{"formula": "CuScO2, doped with 10^18 cm⁻³ Mg, grown at 510 °C with anion share 0.53 and copper share 1 and 10^−1.5 bar of hydrogen, annealed at 510 °C", "xc": "HSE06 with PBEsol spin-orbit shift", "remark": "hydrogen from H2 or its compound with the anion, whichever gives it the lower chemical potential", "acceptor ionisation energy [eV]": 0.256}
{"formula": "Ca₂YNi₂", "sg": "R3̄", "xc": "r2SCAN meta-GGA", "volumetric mass density [g/cm³]": 3.93, "E_compound − E_competing phases [meV/atom]": 91, "cohesive energy [eV atom⁻¹]": 3.65, "DOS at the Fermi level [per eV per atom]": 0.61}
{"formula": "Li₃NpO₅", "sg": "Cmcm", "xc": "r2SCAN+rVV10", "calculated minimum direct band gap [eV]": 1.31}
{"formula": "AgGeSb₂Te₅", "sg": "P3m1", "xc": "r2SCAN+rVV10", "volumetric mass density [g/cm³]": 6.69, "cohesive energy [eV atom⁻¹]": 2.85, "DOS at the Fermi level [per eV per atom]": 0.276}
{"formula": "CaPtAl4Si2", "sg": "R-3m", "xc": "r2SCAN meta-GGA", "cell volume per atom [Å^3/atom]": 19.6}
{"formula": "V₂ZnGaN", "sg": "P3m1", "xc": "a learned potential, on slabs that it relaxed and DFT didn't", "⟨γ⟩_Wulff (MLIP-relaxed slabs, not DFT-relaxed) [J/m^2]": 1.51, "surface area share of the dominant form in the equilibrium morphology (slabs relaxed by ML potential, not DFT) [%]": 37, "Wulff shape flatness (MLIP-relaxed slabs, no DFT relaxation)": 1.16, "elongation of the Wulff polyhedron based on surface slabs relaxed by a machine-learned force field instead of DFT": 1, "sphericity Ψ of the Wulff construction from slabs optimized with a machine-learned interatomic potential and not with DFT": 0.88}
{"formula": "CaNiF₆", "sg": "R3̄", "xc": "r2SCAN meta-GGA", "ion-clamped dielectric constant (r²SCAN)": 2.71}
{"formula": "La₂ScIn", "sg": "Fm3̄m", "xc": "GGA-PBE", "calculated band gap Eg [eV]": 0.00}
{"formula": "beryllium", "sg": "P6₃/mmc", "xc": "r2SCAN meta-GGA", "net magnetic moment μ [Bohr magnetons per atom]": 0.00}
{"formula": "MoS₂:Nb ([Nb] = 10^19.6 cm⁻³, growth temperature 600 °C, anion share 0)", "xc": "Our DFT code (r2SCAN)", "remark": "in holes, at the solubility limit", "log10 of the doping limit in cm⁻³": 19.28}
{"formula": "Ti5Nb5Ge6", "sg": "P-6", "xc": "r2SCAN meta-GGA", "volumetric mass density [g/cm³]": 7.18, "E_compound − E_competing phases [meV/atom]": 41, "cohesive energy [eV atom⁻¹]": 5.54, "DOS at the Fermi level [per eV per atom]": 0.68}
{"formula": "sodium dithiophosphate", "sg": "Fmm2", "xc": "r2SCAN meta-GGA", "cell volume per atom [Å^3/atom]": 18.3, "experiment": "Na3PO2S2 (Pbca): volume 18.17 Å³/atom (diffraction)"}
{"formula": "TlLaO2", "sg": "R-3m", "xc": "r2SCAN meta-GGA", "calculated band gap Eg [eV]": 2.26}
{"formula": "(110)-oriented Heusler ScCu₂In surface", "xc": "learned potential, on a structure that it relaxed and DFT didn't", "E_ads(H) (MLIP relaxation and energy) [eV]": -0.74, "CH₃ adsorption energy from relaxation with a machine-learned potential [eV]": 0.23, "MLP-predicted Ead of H minus that of CH₃ on the MLP-relaxed structure [eV]": -0.97}
{"formula": "Th₂N₂Te", "sg": "I4/mmm", "xc": "HSE06 hybrid DFT", "calculated band gap Eg [eV]": 2.34}
{"formula": "CsPaO3", "sg": "Fd-3m", "xc": "HSE06 hybrid DFT", "calculated band gap Eg [eV]": 4.23}
{"formula": "ZnTe:As ([As] = 10^20 cm⁻³, growth temperature 1000 °C, anion share 0.4)", "xc": "HSE (33% exact exchange) defect energies in mass action", "log10 p (cm^-3)": 19.98, "log₁₀(compensating charge density/cm⁻³)": 18.38, "chemical-potential supersaturation [eV]": 0.241}
{"formula": "Ba₃ScTe₂S₃", "sg": "P6₃/mcm", "xc": "r2SCAN+rVV10", "heat of formation [eV atom⁻¹]": -2.14}
{"formula": "AcNiGe3", "sg": "I4mm", "xc": "DFT-LDA", "heat of formation [eV atom⁻¹]": -0.66}
{"formula": "4H polytype of SiC containing 10^20.5 Al atoms/cm³ and 10^17.2 Sn atoms/cm³ as dopants after growth at 1950 °C in a 10^−1 bar hydrogen ambient with anion share 1", "xc": "VASP (PBEsol with hybrid band edges)", "remark": "hydrogen from H2 or its compound with the anion, whichever gives it the lower chemical potential", "log10 p (cm^-3)": 18.05, "chemical-potential supersaturation [eV]": 0.329}
{"formula": "(011)-oriented ZrAsTe surface", "sg": "Immm", "xc": "r2SCAN+rVV10", "surface energy [J/m^2]": 0.51}
{"formula": "ZnNiF₆", "sg": "R3̄", "xc": "r2SCAN+rVV10", "cell volume per atom [Å^3/atom]": 10.7}
{"formula": "BaBeSiO4", "sg": "P63", "xc": "r2SCAN meta-GGA", "net magnetic moment μ [Bohr magnetons per atom]": 0.00}
{"formula": "(110)-oriented Ir₂BeAl surface", "sg": "Fm3̄m", "xc": "r2SCAN meta-GGA", "vacuum work function [eV]": 5.00}